At the DFT (PBEsol) level, Pb2HfTiO6 (space group P4mm) shows a V/N of 13.3 Å^3/atom.
According to mBJ, Li_Hg in cinnabar HgTe (1 out of 12) has a calculated widest band gap in the vicinity of the Fermi level of 0.773 eV and a calculated energy gap between occupied and unoccupied states of 0.000 eV. Measurements on undoped HgTe (F-43m) find a band gap of 0 eV (a semimetal, at an unstated temperature).